SCAN gives red bronze KMo3O9 (C2/m) a ΔEf of -2.17 eV per atom.

Experiment gives SnZnCu2S4 (I-4) a formation enthalpy of -468 kJ/mol (at 298 K, by reaction calorimetry from simple sulphides). r2SCAN+D4 gives kesterite-type SnZnCu2S4 a ΔEf of -0.58 eV per atom.

HSE predicts that alpha-PbCsCl3 has a ΔEf of -1.61 eV per atom.

When PdS2 (Pbca) is measured, the formation enthalpy is -78.21 kJ/mol (298 K, experimental value quoted from the compilation of Kubaschewski et al.). B3LYP predicts that orthorhombic PdS2 (remark: it relaxed far from the starting structure) has a ΔEf of -0.39 eV per atom.

As measured, WCl4 (C2/m) has a formation enthalpy of -443 kJ/mol (298 K). BEEF-vdW gives WCl4 (No. 12) a ΔEf of -0.95 eV per atom.

MS2 predicts that SnBa2CsS4Cl (No. 14) has a ΔEf of -1.72 eV per atom.

HSE06+D3 predicts that Sr2Si5N8 (No. 31) has a ΔEf of -1.42 eV per atom.

revTPSS predicts that chalcopyrite AgInS2 (I-42d) has a ΔEf of -0.35 eV per atom.

r2SCAN+D4 predicts that spinel Ga2ZnO4 has a ΔEf of -2.06 eV per atom.

HSE06+D3 predicts that CsLu7S11 (Cmce) has a ΔEf of -2.29 eV per atom.

r2SCAN+rVV10, corrected for spin-orbit coupling predicts that Rb2In2Te6O16 (No. 2) has a ΔEf of -1.42 eV per atom.

As measured, TaMn2 (P63/mmc) has a formation enthalpy of -43.51 kJ/mol (C14 Laves, MgZn2-type, high-temperature direct synthesis calorimetry). GGA-PBE gives TaMn2 (P63/mmc) a ΔEf of -0.22 eV per atom.

Measurements on CoCl2 (R-3m) find a formation enthalpy of -313 kJ/mol, or -1.08 eV/atom (298 K, assessed thermochemical data). B3LYP gives CdCl2-type CoCl2 (remark: it relaxed far from the starting structure) a ΔEf of -1.21 eV per atom.

GGA-PBEsol gives ZnMn2As2 (No. 164) a ΔEf of 0.11 eV per atom.

r2SCANh gives FeCuSe2 (No. 111) a ΔEf of -0.45 eV per atom.

GGA-PBEsol gives FeB-type NiY a ΔEf of -0.42 eV per atom.

GGA-PBE gives K4GeP4S12 (No. 15) a ΔEf of -0.68 eV per atom.

rev-vdW-DF2 predicts that Li2MoO6Te (No. 14) has a ΔEf of -1.93 eV per atom.

r²SCAN predicts that CoPt3 (Pm-3m) has a ΔEf of -0.13 eV per atom.

vdW-DF3-opt2 predicts that tetragonal scheelite BiVO4 (I41/a) has a ΔEf of -2.14 eV per atom.

Experimentally, MnB2 (P6/mmm) has a formation enthalpy of -94.1 kJ/mol (hexagonal, 298.15 K). GGA-PBEsol predicts that AlB2-type MnB2 (P6/mmm) has a ΔEf of -0.32 eV per atom.

r2SCAN+D3 predicts that C15 TaCo2 (Fd-3m) has a ΔEf of -0.11 eV per atom.

Measurements on TiBr4 (Pa-3) find a formation enthalpy of -648.5 kJ/mol (298 K). revPBE+D3 gives TiBr4 (No. 205) a ΔEf of -1.11 eV per atom.

DFT-LDA gives CrC6O6 (Pnma) a ΔEf of -0.79 eV per atom.